Simulation summary

Calculations on As substituting for O (site 2 of 2) in SiO2 in P6322 (1 in 24) with HSEsol yield a calculated widest DOS gap near the Fermi level EF of 2.822 eV, a calculated HOMO-LUMO energy gap ΔEHL of 0.000 eV, a total magnetization of the cell of 1 Bohr magnetons and a maximum site-projected spin moment of 0.321 Bohr magnetons. Experimentally, undoped SiO2 (phase not stated) has a band gap of 9.0 eV (300 K).
Calculations on cubic GaSb with DFT-PBE (remark: doubtful: the k-mesh, or the interpolation on it, may be too coarse) yield a Hill-averaged shear modulus GH of 20.05 GPa, a polycrystalline Young's modulus (Hill) of 52.24 GPa, an elastic stiffness constant C11 of 67.28 GPa, an elastic stiffness constant C12 of 32.47 GPa, an elastic stiffness constant C44 of 22.04 GPa and a VRH Poisson's ratio of 0.302. Experiment gives it a shear modulus of 34.2 GPa (isotropic average of measured elastic constants), a Young's modulus of 76 GPa (cubic, 298 K), a C11 of 88.5 GPa (single crystal, 298 K, adiabatic), a C12 of 40.3 GPa (cubic), a C44 of 43.16 GPa (single crystal, 298 K) and a Poisson's ratio of 0.3 (sphalerite).
Calculations on the Zn_As defect in ordered Ru₂As₀.₅P₀.₅ in P4mm, #99 (site fraction 1/4) with DFT-r2SCAN yield a unit cell dimension a of 3.790 angstrom, a lattice constant c of 5.893 angstrom, a ⟨d⟩ from the doped site to its 9 NNs of 2.620 angstrom and a change in average atomic volume of -0.540 %.
Calculations on TlSe-type TlInTe₂ with DFT-HSE06 yield a calculated energy gap of 1.0 eV. Experimentally, it has a band gap of 0.86 eV (indirect).
With DFT (LDA), we obtain for the NiAs-type CrSb (101̄0) surface in P6₃/mmc, #194 (t_film = 13.7 Å) a net magnetization of 1.4 μB/atom.
With DFT-r2SCAN, we obtain for CsCuCl₂Br in Cmcm, #63 a DOS within ~0.2 eV of EF of 0.595 states/eV per atom, a spin polarization ratio near the Fermi energy of -99.51 % and a maximum site-projected spin moment of 0.564 Bohr magnetons.
Calculations on a 2D slab of ordered Sn₀.₇₅Ge₀.₂₅SSe in P3m1, #156 (1 monolayer) with GLLB-SC yield a hole effective mass (harmonic mean over directions) of 0.384 m0.
Calculations on ordered SnTe₀.₂₅S₀.₇₅Se in P3m1, #156 with r2SCAN+D3(BJ) yield a unit cell dimension a of 7.598 angstrom, a lattice constant c of 6.253 angstrom, a crystal density of 5.389 g/cc, a mean NN distance of 2.659 angstrom and an average interlayer distance d of 6.253 angstrom.
Calculations on ordered Hf₀.₅Ti₀.₅O₂ in Pmmm, #47 with SevenNet-l3i5 (machine-learned potential) yield an atomic volume of 12 Å³ per atom.
Calculations on the Al₃P₂As (010) surface in Imm2, #44 (t_film = 17.8 Å) with DFT-r2SCAN (remark: doubtful: it includes the strain energy of another functional's geometry) yield a γ_surf of 1.0 J/m2.
With DFT (LDA), we obtain for NiPd in P4mm, #99 a DOS within ~0.4 eV of EF of 1.515 states/eV per atom and a maximum site-projected spin moment of 0.774 Bohr magnetons.
With DFT-PBEsol, we obtain for a 2D slab of Sb₆SSe₄Te₄ a unit cell dimension a of 7.089 angstrom, a b of 12.28 angstrom and a distance between the outermost atomic planes of 7.053 angstrom.
Calculations on the face-centered cubic Li (001) surface (t_film = 10.8 Å) with revPBE yield a γ_surf of 0.4 J/m2.
With MEAM (force field), we obtain for CoCu₂ in P3̄m1, #164 a Hill-averaged shear modulus GH of 59.13 GPa, a polycrystalline Young's modulus (Hill) of 159.3 GPa, an elastic stiffness constant C11 of 274.5 GPa, an elastic stiffness constant C12 of 130.8 GPa, an elastic stiffness constant C13 of 121.9 GPa and an elastic stiffness constant C33 of 267.4 GPa.
With DFT-PBE, we obtain for YCuZn₂ in Fm3̄m, #225 an atomic volume of 17 Å³ per atom.
Calculations on a neutral Al vacancy in BAlSb2 in R3m (28-atom cell, from the pure elements) with MACE-MPA-0 (machine-learned potential) yield a defect formation enthalpy ΔHf of 0.3 eV.